{"compound": "K2NiF4-type Sr2TiO4", "system": "Pb substitutional on Ti (PbTi), 1 in 5", "method": "DFT (r2SCAN)", "lattice parameter a [Å]": 3.955, "lattice parameter c [Å]": 12.60, "⟨d⟩ from the doped site to its 6 NNs [Å]": 2.111, "change in cell volume per atom [%]": 3.572}
{"compound": "VIr7", "space_group": "Fm-3m", "system": "neutral O interstitial (O_{i}), 32-atom cell", "method": "HISS", "mean density of states in a window of roughly ±0.4 eV centred on EF [states/eV per atom]": 0.514}
{"compound": "Hf3Zr2S8Te2", "space_group": "P-3m1", "system": "P substitutional on S (PS) (site 1 of 4), 1 in 32", "method": "HSE06+D3(BJ)", "mean density of states in a window of roughly ±0.4 eV centred on EF [states/eV per atom]": 0.106}
{"compound": "Nb2Sn3S6Se4", "space_group": "P1", "system": "Ta substitutional on Sn (TaSn) (next to 4 S and 2 Se), 1 in 6", "method": "r2SCAN+rVV10", "remark": "doubtful: it includes the strain energy of another functional's geometry", "substitution energy E_sub [eV]": -1.56}
{"compound": "Na2CdGeO4", "space_group": "I-4", "system": "neutral antisite Ge on the Na sublattice (GeNa) (site 1 of 2), 40-atom cell, from the pure elements", "method": "SevenNet-l3i5+D3(BJ) (machine-learned potential)", "defect formation energy [eV]": 2.49}
{"compound": "CsKSiH6", "space_group": "F-43m", "method": "r2SCAN+D3(BJ)-ATM", "calculated widest DOS gap near the Fermi level EF [eV]": 2.692, "calculated energy separation between the highest filled and lowest empty states [eV]": 2.692}
{"compound": "Co2Rh3NiAl6", "space_group": "Immm", "method": "hybrid DFT (HSE06)", "calculated E_gap [eV]": 0.00}
{"compound": "AgInSe2", "space_group": "R-3m", "method": "DFT (PBEsol)", "mean density of states in a window of roughly ±0.2 eV centred on EF [states/eV per atom]": 0.375, "average Fermi velocity [10⁵ m/s]": 4.687}
{"compound": "Ge6SnSe8", "space_group": "R-3", "method": "r2SCAN+rVV10", "harmonic mean of the directional hole effective masses [m0]": 0.946}
{"compound": "Ba6PdAg5", "space_group": "Cmmm", "system": "(100) facet, 8.4 Å film", "method": "hybrid DFT (HSE06)", "remark": "doubtful: it includes the strain energy of another functional's geometry", "surface energy σ [J/m^2]": 0.40}
{"compound": "HfNbN2", "space_group": "Pbcm", "system": "neutral N vacancy (VN) (next to 4 Hf and 2 Nb), 32-atom cell, from the pure elements", "method": "DFT (PBEsol)", "defect formation energy [eV]": 3.28}
{"compound": "Ru4Zn2SnGe", "space_group": "P4/mmm", "system": "Sb substitutional on Sn (SbSn), 1 in 4", "method": "DFT (PBEsol)", "substitution energy E_sub [eV]": -0.20}
{"compound": "BiB2O4F", "space_group": "P32", "system": "Zn substituting for B (next to 1 F and 3 O), 1 in 6", "observed": "undoped BiB2O4F (P32): band gap = 4.43 eV (powder, 295 K, UV-Vis diffuse reflectance)", "method": "PBE0", "calculated widest DOS gap near the Fermi level EF [eV]": 3.264, "calculated energy separation between the highest filled and lowest empty states [eV]": 2.542, "M_tot per cell [Bohr magnetons]": 1, "max. atomic spin moment ms [Bohr magnetons]": 0.578}
{"compound": "IrRhCo2", "space_group": "I-4m2", "method": "hybrid DFT (HSE06)", "calculated E_gap [eV]": 0.00}
{"compound": "Sr2CoPtO6", "space_group": "I4/m", "system": "(100) facet, 5.2 Å film", "method": "DFT (PBEsol)", "nearest-neighbor distance averaged over all atoms [Å]": 1.932, "slab thickness between the outermost nuclei [Å]": 4.825, "closest atom–atom distance [Å]": 1.650}
{"compound": "Sr3AsSb", "space_group": "Pmmn", "system": "(100) facet, 7.1 Å film", "method": "hybrid DFT (HSE06)", "IP [eV]": 4.07}
{"compound": "Ag2CuIn4", "space_group": "C2/m", "method": "MACE-MPA-0 (machine-learned potential)", "bulk elastic modulus [GPa]": 51}
{"compound": "Mg3ZnO4", "space_group": "Imm2", "system": "Cd substitutional on Zn (CdZn), 1 in 4", "method": "hybrid DFT (HSE06)", "remark": "doubtful: it includes the strain energy of another functional's geometry", "substitution energy E_sub [eV]": 1.49}
{"compound": "Ca3Cu3Zn8", "space_group": "C2/m", "system": "neutral Cu vacancy (VCu) (4-fold site), 28-atom cell", "method": "v2-sregTM", "mean density of states in a window of roughly ±0.4 eV centred on EF [states/eV per atom]": 0.411}
{"compound": "BaNb7O9", "space_group": "P4/mmm", "system": "Zr substitutional on Nb (ZrNb) (site 3 of 3), 1 in 14", "method": "PET-MAD-S 1.6 (machine-learned potential)", "substitution energy E_sub [eV]": -0.92}
{"compound": "Fe3Co2", "space_group": "P4/mmm", "method": "DFT (r2SCAN)", "atomic volume [Å^3/atom]": 11.5}
{"compound": "Y2ZrZn3", "space_group": "P-3m1", "system": "neutral antisite Zr on the Zn sublattice (ZrZn) (8-fold site), 36-atom cell, from the pure elements", "method": "r2SCAN+SOC", "defect formation energy [eV]": 1.77}
{"compound": "CaMg2Cu4", "space_group": "I4/mmm", "system": "(100) surface, 6.6 Å film", "method": "DFT-LDA", "remark": "doubtful: it includes the strain energy of another functional's geometry", "surface energy σ [J/m^2]": 1.31}
{"compound": "CaLa", "space_group": "P4/nmm", "system": "(110) facet, 10.5 Å film", "method": "WC", "work function [eV]": 1.73}
{"compound": "Hf2Nb2CN3", "space_group": "P2/m", "method": "HISS", "calculated E_gap [eV]": 0.00}
{"compound": "MnTa2F12", "space_group": "P-1", "method": "SOGGA", "calculated E_gap [eV]": 2.62}
{"compound": "wurtzite-derived Mg2SbN3", "method": "r2SCAN+SOC", "remark": "doubtful: it includes the strain energy of another functional's geometry", "enthalpy of formation [eV atom⁻¹]": -0.52}
{"compound": "In2Ga2PAs3", "space_group": "Pm", "system": "neutral In vacancy (VIn) (site 3 of 4), 32-atom cell", "method": "r2SCAN+rVV10", "calculated widest DOS gap near the Fermi level EF [eV]": 0.476, "calculated energy separation between the highest filled and lowest empty states [eV]": 0.000}
{"compound": "Ti2TaMo6", "space_group": "C2/m", "system": "(010) facet, 6.6 Å film", "method": "rMS-RPBEl", "work function [eV]": 4.60}
{"compound": "CrCu8", "space_group": "I4/mmm", "system": "(001) facet, 5.4 Å film", "method": "hybrid DFT (HSE06)", "spin polarization near the Fermi level [%]": 10.95, "max. atomic spin moment ms [Bohr magnetons]": 4.098}
{"compound": "BeZnSe2", "space_group": "Pmc21", "system": "(010) surface, 19.8 Å film", "method": "r2SCAN+D3(BJ)", "surface energy σ [J/m^2]": 0.63}
{"compound": "BaPdSn3", "space_group": "I4mm", "system": "(100) facet, 9.8 Å film", "method": "BEEF-vdW", "work function [eV]": 3.88}